Computed values

crystal	space group	case	measured	method	remark	result
NbWCO	P3m1	-	-	GGA-PBE	-	computed E_g 0.00 eV
Pb2HfNbO6	P4/mmm	-0.75% biaxial strain in the (001) plane	-	optB88-vdW	-	average volume per atom 13.8 Å³/atom
BiTaS4	P-6m2	-	-	r²SCAN	-	density of states within about 0.2 eV of the Fermi energy 0.699 states/eV per atom
HfZr2GeS8	Pmm2	-	-	RPBE	-	effective mass of electrons 0.40 m_e
ZrTi3Si4	P21/m	-	-	PET-MAD-S 1.6 (machine-learned potential)	-	lowest q = 0 optical phonon frequency ν_opt (minus sign if imaginary) 127.6 cm^-1
α-Cs3Sb2Cl9	P321	-	-	GGA-PBE	-	reciprocal of the direction-averaged inverse hole effective mass 0.983 m_e
zinc blende InP	-	-0.75% uniaxial strain along [110]	-	Vashishta (force field)	-	lowest q = 0 optical phonon frequency ν_opt (minus sign if imaginary) 321.7 cm^-1
Ni	Fm-3m	started as Fmmm	shear modulus 77 GPa, Young's modulus 207 GPa (fcc, average), C11 246.5 GPa (cubic, single crystal, 298 K), C12 154.9 GPa (single crystal, 300 K), C44 118.5 GPa (single crystal, magnetically saturated)	MACE-MPA-0 (machine-learned potential)	-	G_Hill 94.92 GPa; modulus of elasticity (Hill average) 248.4 GPa; elastic stiffness constant C11 290.1 GPa; elastic stiffness constant C12 179.1 GPa; elastic stiffness constant C44 136.0 GPa; energy relative to fcc 0.00 meV atom⁻¹
In3P2As	Cm	-	-	LDA	doubtful: the gap is so narrow that the bands may be inverted	effective mass of electrons 0.02 m_e
rock salt CsCl	Fm-3m	at 3 GPa	CsCl (Fm-3m) at ambient pressure: refractive index 1.534 (at 589 nm, 6-coordinate polymorph); CsCl (Pm-3m) at ambient pressure: electronic permittivity 2.62	GGA-PBEsol	-	mean electronic dielectric constant ε_∞ 2.721; directionally averaged long-wavelength refractive index 1.649; n_e − n_o 0.000
ordered MnSe0.5Te0.5	P-6m2	-	-	GGA-PBE	doubtful	formation energy -0.29 eV/atom
Zr3Ge2SiN8	Pm	-	-	r²SCAN	-	volumetric mass density 4.614 g cm⁻³; mean NN distance 1.876 angstrom; cell parameter a 8.344 angstrom; cell length b 3.231 angstrom; lattice constant c 8.345 angstrom; β angle of the conventional unit cell 116.6 deg
Ca3Zr3Sn2C2	P-4m2	-0.5% biaxial strain in the (100) plane	-	GGA-PBE	-	density of states within about 0.2 eV of the Fermi energy 0.520 states/eV per atom; strain energy 0.638 meV atom⁻¹; average in-plane stress (tensile positive) -0.996 GPa
B2 TiRu	Pm-3m	at 2 GPa	TiRu (B2, Pm-3m) at ambient pressure: band gap 0 eV (a metal, no gap)	GGA-PBEsol	-	computed E_g 0.00 eV
rock salt ZrAs	-	-	-	rSCAN	-	elastic stiffness constant C44 41.04 GPa; Hill-averaged Poisson ratio 0.270; polycrystalline longitudinal sound velocity 5.653 km/s; transverse acoustic velocity v_T in polycrystalline form 3.175 km/s; elastic Debye temperature θ_D 385.8 K
LiAlH4	I4_1/a	+1% uniaxial strain along [001]	-	LAK	-	reciprocal of the direction-averaged inverse hole effective mass 3.280 m_e; strain energy 0.013 meV atom⁻¹; axial stress under uniaxial loading (tensile positive) 0.205 GPa
Rb3Co2ZnF9	Cm	-	-	PBE+U	-	cell parameter a 10.41 angstrom; cell length b 6.002 angstrom; lattice constant c 14.70 angstrom; β angle of the conventional unit cell 90.00 deg
WMo2ReS8	Pmm2	-	-	r2SCAN+D3(BJ)	-	formation energy -0.88 eV/atom
EuNi2Ge3	I4/mmm	-	-	PBE+U	-	formation energy -0.42 eV/atom
InSc2N3	Cm	on the lattice of InGa2N3	-	GGA-PBE	-	mean NN distance 2.024 angstrom; average distance from the Sc site to its 4 nearest neighbors 2.020 angstrom
GaAlCO	P3m1	-	-	revPBE	-	lowest q = 0 optical phonon frequency ν_opt (minus sign if imaginary) 147.4 cm^-1
Cs4BiSbCl12	P-3m1	-	-	MACE-MPA-0 (machine-learned potential)	-	formation energy -1.54 eV/atom
HfPdNi2Ge2	P4mm	-	-	GGA-PBE	-	density of states within about 0.2 eV of the Fermi energy 0.997 states/eV per atom
GaScAl2O6	R3	+2% biaxial strain in the (0001) plane	-	GGA-PBEsol	doubtful	strain energy 10.79 meV atom⁻¹
PrN	Fm-3m	-	-	LDA	-	density of states within about 0.2 eV of the Fermi energy 3.377 states/eV per atom; mean Fermi speed 0.426 10⁵ m/s; spin polarization P close to the Fermi level 99.23 %; largest single-site spin moment (m_max) 2.273 μ_B
GeSi2	C2/m	+3.6% uniaxial strain along [100]	-	PBE0	-	computed smallest direct gap 2.117 eV
GeSiO4	Pc	+0.5% uniaxial strain along [010]	-	GGA-PBEsol	-	reciprocal of the direction-averaged inverse hole effective mass 2.659 m_e; strain energy 0.025 meV atom⁻¹; axial stress under uniaxial loading (tensile positive) 0.201 GPa
cubic perovskite PbSnO3	Pm-3m	-	-	GGA-PBEsol	-	formation energy -1.43 eV/atom
WTiSe2Te2	P-6m2	+1.5% biaxial strain in the (0001) plane	-	rev-vdW-DF2	-	strain along the (0001) plane normal -0.947 %
GePb7C7Sn	P3m1	-	-	GGA-PBEsol	doubtful	density of states within about 0.4 eV of the Fermi energy 0.221 states/eV per atom
Ta3NbN4O4	Cm	+1% biaxial strain in the (001) plane	-	r²SCAN	-	average volume per atom 13.7 Å³/atom
NiAs-type MoN	-	+3% uniaxial strain along [1-100]	-	GGA-PBE	-	density of states within about 0.2 eV of the Fermi energy 0.490 states/eV per atom; mean Fermi speed 6.591 10⁵ m/s; strain energy 11.99 meV atom⁻¹; axial stress under uniaxial loading (tensile positive) 13.07 GPa